Crystal	Symmetry	Case	Theory	Remark	Vacuum work function [eV]	observed
tetragonal lanthanum nickel borocarbide (LaNi2B2C)	I4/mmm, No. 139	(100) surface plane, 7.6 Å thick film	PBE	-	3.74	-
(001) rock salt tin antimonide surface	-	15.2 Å thick film	PW91	-	4.22	-
Bi2Sb4Se6Te3	-	P substituting for Se (next to 3 Sb) in a sheet, 1 in 12	revTPSS	-	5.59	-
(110) tetragonal MnFe surface	P4/mmm, No. 123	3.4 Å thick film	LDA	doubtful	4.28	-
rock-salt LaTe	Fm-3m	(001) surface, 9.7 Å film	PBE+SOC	-	2.70	-
tetragonal indium metal (In)	I4/mmm, No. 139	(001) surface plane, 11.2 Å thick film	r2SCAN+D3(BJ)	-	4.10	In (tetragonal, In type, I4/mmm): work function 4.08 eV
(110) cubic VCoSi surface	F-43m, No. 216	11.4 Å thick film	LDA	-	4.72	-
orthorhombic titanium(II) selenide (TiSe)	Pnma, No. 62	(001) surface plane, 6.2 Å thick film	PBEsol	-	3.99	-
(010) MnP-type palladium monogermanide surface	-	3.6 Å thick film	PBE	-	4.74	-
TiReSi	-	thin (10-10)-oriented layer, roughly 8 angstroms thick, using the ordered phase's crystallographic axes, outermost rhenium atoms replaced by tungsten	revPBE	-	4.41	-
MnFeTe2	P-3m1	(11-20) surface, 4.1 Å film	PBE	-	4.92	-
trigonal platinum diantimonide (PtSb2)	P-3m1, No. 164	(10-10) surface plane, 6.9 Å thick film	PBE+D3(BJ)-ATM+SOC	-	4.49	-
PbSiGe2	R3m	(11-20) surface, 8.3 Å film	PBE+rVV10L	-	4.58	-
(110) tetragonal PtNiSi2 surface	P4mm, No. 99	6.9 Å thick film	PBEsol	-	5.03	-
Zr	Fm-3m	(001) surface, 4.5 Å film	LDA	-	4.21	Zr (α, P63/mmc): work function 4.05 eV
(010) orthorhombic IrMoO5 surface	Amm2, No. 38	7.9 Å thick film	revPBE	-	5.06	-
(010) orthorhombic Ag2CuSb surface	Pmn2_1, No. 31	10.3 Å thick film	PBEsol	-	4.54	-
TiTaSi2	P-6m2	(010) surface, 7.3 Å film	vdW-DF-cx	-	3.31	-
TaSiC2	P63mc	(10-10) surface, 11.1 Å film	PBEsol	-	4.84	-
orthorhombic elemental selenium (Se)	Pbam, No. 55	(110) surface plane, 14.5 Å thick film	PBEsol	-	4.94	Se (grey, P3121): work function 5.9 eV
(001) bcc elemental potassium surface	-	13.0 Å thick film	WC	-	2.13	K (Im-3m): work function 2.22 eV (average over surfaces)
FeNiB2	Pmn21	(100) surface, 6.1 Å film	RPBE	doubtful	4.79	-
platinum (Pt)	-	(110) surface plane, 9.7 Å thick film	PBEsol	-	5.32	work function 5.4 eV ((110) face)
(101) tetragonal NiRu surface	P4/mmm, No. 123	12.7 Å thick film	AM05	-	4.97	-